Within PET-OMAD-S (machine-learned potential), RbCuO in I4/mmm is found to have a volume of 21.4 Å³/atom. Measurements on RbCuO (I4/mmm) find a volume of 22.04 Å³/atom (diffraction).
La2YScO6 in P-6m2 was studied in DFT-PBEsol, where its volume equals 19.3 Å³/atom.
BaSrSeSO8 in No. 156 (+0.5% biaxial strain in the (10-10) plane) was studied in PET-OMAD-S (machine-learned potential), where its volume equals 17.8 Å³/atom.
Ni2CuIn in No. 123 was studied in vdW-DF2, where its volume equals 14.7 Å³/atom.
Within DFT-r2SCAN, Fr2Ga2P2O in No. 12 is found to have a volume of 26.1 Å³/atom.
InAg in No. 194 was studied in DFT-r2SCAN, where its volume equals 22.7 Å³/atom.
Within PET-OMAD-S (machine-learned potential), L12 NbRu3 in No. 221 (-1% uniaxial strain along [001]) is found to have a volume of 14.2 Å³/atom.
ZrAuAg in No. 107 was studied in AM05, where its volume equals 18.2 Å³/atom.
Within rev-vdW-DF2, AgAu2TeSe3I in No. 8 (+3% uniaxial strain along [001]) (remark: doubtful: it relaxed to a cell whose proportions differ from the given one's by over 8%) is found to have a volume of 27.8 Å³/atom.
Within DFT-PBEsol, CuIr3 in Cmmm is found to have a volume of 13.6 Å³/atom.
Within DFT-r2SCAN, Cu2CaSnSe3S in No. 8 is found to have a volume of 24.8 Å³/atom.
ordered WSe0.25Te1.75 in No. 8 (-0.8% uniaxial strain along [001]) was studied in r2SCAN+rVV10, where its volume equals 25.0 Å³/atom.
Within HSEsol, D022 NbAl3 in I4/mmm is found to have a volume of 15.5 Å³/atom.
Within DFT-PBEsol, LiBeAs in No. 194 is found to have a volume of 12.8 Å³/atom. Experiment gives LiBeAs (P4/nmm) a volume of 14.57 Å³/atom (diffraction).
Ca2PI in P-3m1 was studied in PET-OMat-S (machine-learned potential), where its volume equals 30.9 Å³/atom. Measurements on Ca2PI (R-3m) find a volume of 29.75 Å³/atom (diffraction).
Within r2SCAN+D3(BJ)-ATM, Ta5ZrC3 in No. 156 is found to have a volume of 14.2 Å³/atom.
Within DFT-r2SCAN, CaAg2S2 in No. 164 is found to have a volume of 20.7 Å³/atom.
Within DFT (LDA), MgAg2SiS4 in No. 121 (at 2 GPa) is found to have a volume of 19.9 Å³/atom.
NaCaYF6 in P3 was studied in WC, where its volume equals 12.0 Å³/atom.
BeMgZn2S4 in No. 111 was studied in DFT-r2SCAN, where its volume equals 18.9 Å³/atom.
wurtzite GaAs (+1.5% biaxial strain in the (11-20) plane) was studied in DFT (LDA), where its volume equals 22.5 Å³/atom. In experiments on unstrained GaAs (F-43m), the volume is 22.59 Å³/atom (diffraction).
AuRhCu2 in No. 123 was studied in LAK, where its volume equals 14.5 Å³/atom.
Within DFT-PBEsol, Ba2CaSnTe4 in No. 10 is found to have a volume of 36.4 Å³/atom.
LiIn5 in No. 123 was studied in DFT-PBEsol, where its volume equals 23.5 Å³/atom.
Within PET-MAD-S 1.6 (machine-learned potential), PbZn4Te2Se3 in Cm is found to have a volume of 27.3 Å³/atom.
Ti6GaO in No. 148 was studied in LAK, where its volume equals 15.6 Å³/atom.
Within DFT-r2SCAN, Cd4S2SeTe in Amm2 is found to have a volume of 28.5 Å³/atom.
NbPt3 in No. 221 was studied in MACE-MPA-0 (machine-learned potential), where its volume equals 16.0 Å³/atom. In experiments on NbPt3 (P21/m), the volume is 15.35 Å³/atom (diffraction).
In4AuSb5 in No. 44 was studied in MACE-MPA-0 (machine-learned potential), where its volume equals 34.7 Å³/atom.
Within rMS-RPBEl, AlSb in No. 194 (+2% biaxial strain in the (0001) plane) is found to have a volume of 23.8 Å³/atom. Measurements on unstrained AlSb (F-43m) find a volume of 28.86 Å³/atom (diffraction).
Within DFT (LDA), SiBr4 in No. 121 (at 1 GPa) is found to have a volume of 27.9 Å³/atom. Experiment gives SiBr4 (P21/c) at ambient pressure a volume of 33.91 Å³/atom (147 K, diffraction).
Cu2HgSiSe4 in No. 121 (-1.5% biaxial strain in the (001) plane) was studied in HISS+SOC, where its volume equals 22.2 Å³/atom.